compound	space group	system	theory	remark	result	expt.
AgAlGeSe$_4$	#82	-	GGA-PBEsol	-	calculated minimum direct band gap 1.327 eV	-
AlPt$_3$	#221	-1.6% biaxial strain parallel to (110)	MEAM (force field)	-	strain energy E$_s$ 8.251 meV per atom; half-trace of the in-plane stress tensor (compression negative) -5.686 GPa	-
AlBGa$_2$N$_4$	#6	-	DFT-LDA	-	average electron effective mass 0.34 m_0	-
Ba$_2$CaOP$_2$Sr	#67	-	HSE	-	energy difference ΔE with respect to the Immm ordered configuration -7.456 meV per atom	-
AlInTe$_4$Zn	#82	-	GAM	-	average electron effective mass 0.15 m_0	-
Nb6Sn2As	P-62m	-	GGA-PBEsol	without LO-TO splitting	highest optical phonon frequency at Γ 308 1/cm	-
Ba2CuCl6	I4/mmm	-	OFR2	-	DOS within ~0.2 eV of E$_F$ 0.330 states/eV per atom	-
GeS$_4$Sn$_2$Zn	#6	-	GAM	-	calculated band gap 0.93 eV	-
CrCu$_2$	#139	-	SG4	not the ground state; doubtful	elastic-constant Debye temperature T$_D$ 386.8 K	-
GeLaPtSi	#63	-	HSE	-	volume 20.2 Å³ per atom	-
Mg2C	Fm-3m	+2% uniaxial strain along [111], other dimensions held	HSE	-	mean nearest-neighbour distance 2.348 Å; min. C–1NN distance 2.348 Å; distance from C to its farthest first-shell neighbor 2.393 Å	-
Ag$_6$AlCd	#123	-	GGA-PBEsol	-	E$_{form}$ -0.08 eV/atom	-
SeV	#194	+1.6% uniaxial deformation along [1-100]	HSE	not the ground state; doubtful	calculated band gap 1.13 eV	-
H$_{12}$MnO$_9$Te	#146	under 3 GPa	TPSS	-	maximum site-projected spin moment 4.582 Bohr magnetons	-
Pb4SnSe5	R-3m	at 1.5 GPa	PET-OMAD-S (machine-learned potential)	-	volume 27.2 Å³ per atom	-
Cd$_2$HgLa$_4$Si$_4$Zn	#5	under 3 GPa	GGA-PBEsol	-	volume 22.8 Å³ per atom	-
CeN	Fm-3m	-	MACE-MPA-0 (machine-learned potential)	-	volume 16.1 Å³ per atom	volume 15.73 Å³/atom (diffraction)
KO$_3$Ru	#14	-	DFT-LDA	doubtful: the k-mesh, or the interpolation on it, may be too coarse	maximum site-projected spin moment 0.142 Bohr magnetons	-
Ge$_9$Sn	#119	-	vdW-DF-cx	-	DOS within ~0.2 eV of E$_F$ 0.025 states/eV per atom	-
FeHf$_3$Ir$_2$	#123	+2.4% biaxial strain parallel to (001)	SOGGA	doubtful	DOS within ~0.2 eV of E$_F$ 0.597 states/eV per atom	-
Ag$_3$AlLa$_2$	#69	[001]–[010] shear strain: +4.5%	HSE	-	DOS within ~0.4 eV of E$_F$ 0.648 states/eV per atom	-
BiHfMg$_2$O$_6$	#146	-2.4% biaxial strain parallel to (0001)	PET-MAD-S 1.6 (machine-learned potential)	-	volume 11.6 Å³ per atom	-
AlInPSb	#11	+1% biaxial strain parallel to (001)	HSE	-	calculated band gap 0.00 eV	-
As$_2$Ga$_2$Se$_3$Te$_3$	#10	-1% uniaxial deformation along [010]	r²SCAN	-	mean strain normal to the load axis 0.539 %	-